Simulation summary

Crystal; Symmetry; Case; Theory; Remark; Result; measured
beta-tellurium trioxide; -; (0001) in-plane biaxial strain of -3%, no out-of-plane cell relaxation; GGA-PBEsol; -; "energy relative to the unstrained cell 14.42 meV/atom; mean in-plane stress, positive in tension -6.572 GPa"; -
Nb3VP4; P3m1; -; GGA-PBEsol; -; "density 6.202 g/cm³; mean distance to the nearest neighbour 2.445 Å; lattice constant a 3.421 Å; lattice constant c 11.98 Å; mean distance from the Nb site to its 6 nearest neighbours 2.515 Å"; -
ZnAgAsSe4; I-4, #82; -; r²SCAN; -; "density 5.393 g/cm³; mean distance to the nearest neighbour 2.418 Å; lattice constant a 5.737 Å; lattice constant c 10.55 Å; mean distance from the Se site to its first shell of neighbours 2.360 Å"; -
anatase TiO2; I41/amd; +2% biaxial strain in the (100) plane; GGA-PBEsol; without LO-TO splitting; highest zone-center phonon frequency 632 cm⁻¹; unstrained TiO2 (anatase, I41/amd): highest zone-centre phonon = 639 cm⁻¹ (powder, Raman)
w-aluminum nitride; -; -; r2SCAN+D3(BJ); -; volume 10.3 Å³ per atom; volume = 10.43 Å³/atom (diffraction)
AuCuTi; I4mm, #107; -; GGA-PBEsol; without LO-TO splitting; highest zone-center phonon frequency 260 cm⁻¹; -
In2Cd3Zn2S8; F222, #22; -; PBEsol+D3; doubtful: it includes the strain energy of another functional's geometry; formation energy -0.70 eV per atom; -
WMoTaC3; P-6; -; HSE; without LO-TO splitting; highest zone-center phonon frequency 673 cm⁻¹; -
BaMg2AsSb; P3m1; -; PET-OMAD-S (machine-learned potential); -; formation energy -0.84 eV per atom; -
Hf2PbSrO6; Imm2, #44; under uniaxial strain of +2% in the [001] direction; GGA-PBEsol; -; "energy relative to the unstrained cell 3.779 meV/atom; uniaxial stress, positive in tension 4.420 GPa"; -
TaNi2PO7; Cm, #8; -; HISS; not the ground state; calculated band gap 5.88 eV; -
In2Ni2Sb; P-3m1, #164; -; HSE; -; volume 17.9 Å³ per atom; -